crystal	symmetry	system	functional	atomic volume [Å3/atom]	experiment
HfO₂ (hafnia)	Pbcn	-1.5% [001] uniaxial strain	MS-PBEl	12.2	unstrained HfO2 (P21/c): volume 11.53 Å³/atom (diffraction)